Calculated properties

NiAs-type MgTe (P63/mmc), +2% uniaxial strain along [11-20] by PBEsol => volume 26.0 Å³/atom [expt.: unstrained MgTe (P63mc): volume = 33.00 Å³/atom (diffraction)]
Ca2LuWO6 (C2/m, No. 12) by PET-OMAD-S (machine-learned potential) => volume 12.7 Å³/atom
BaRuO3 (P63mc), -3% biaxial strain in the (10-10) plane by PET-MAD-S 1.6 (machine-learned potential) => volume 14.1 Å³/atom [expt.: unstrained BaRuO3 (R-3m): volume = 13.78 Å³/atom (diffraction)]
KMg4As3 (P4/mmm) by r2SCAN => volume 25.4 Å³/atom
MnAl5 (P-62m) by PBEsol => volume 14.1 Å³/atom
C10H10F6ClN2P (C2/m, No. 12) by HSE06+D3 => volume 11.7 Å³/atom
Bi2FeAlO6 (P4/mmm) by PBEsol (remark: doubtful) => volume 10.7 Å³/atom
TiTaIrRu5 (Pmm2, No. 25) by PBEsol => volume 14.1 Å³/atom
Ir2RhAl4 (R-3m) by r2SCAN => volume 14.8 Å³/atom
RbCaSbI6 (P312, No. 149) by HSE06 => volume 49.8 Å³/atom
BaGa2B2O7 (Cmcm, No. 63) by r2SCAN => volume 12.4 Å³/atom [expt.: volume = 12.36 Å³/atom (diffraction)]
Ta4Ti3W (P4/mmm, No. 123) by r2SCAN => volume 17.4 Å³/atom
AlTeS (P2_1/c, No. 14) by PET-OMAD-S (machine-learned potential) => volume 22.6 Å³/atom
BeZnGe2N4 (Ama2, No. 40) by r2SCAN => volume 10.3 Å³/atom
Ta6O (C2/m), at 6 GPa by HSE06 => volume 15.9 Å³/atom
Ti2VMoS8 (Pmm2, No. 25) by rev-vdW-DF2 => volume 18.1 Å³/atom
CaFe6Ni3As5 (P6_3/mmc, No. 194) by PBE => volume 14.9 Å³/atom
La4Ni3PtO10 (P-1, No. 2), -2% biaxial strain in the (001) plane by PBEsol (remark: doubtful) => volume 12.3 Å³/atom
LaPdSn2 (Pnma, No. 62) by r2SCAN => volume 24.6 Å³/atom
SnTiH6 (Fm-3m, No. 225) by SevenNet-0 (machine-learned potential) => volume 12.7 Å³/atom
HgZnSe2 (Cm, No. 8) by r2SCAN => volume 26.0 Å³/atom
MoRu2Al6 (Fmmm, No. 69), +0.5% biaxial strain in the (001) plane by SevenNet-l3i5 (machine-learned potential) => volume 14.5 Å³/atom
SnZrSSe3 (P21/m) by HSE06+D3 => volume 25.7 Å³/atom
SrIrNi (Imma, No. 74), +1.6% uniaxial strain along [100] by PET-OMat-S (machine-learned potential) => volume 18.3 Å³/atom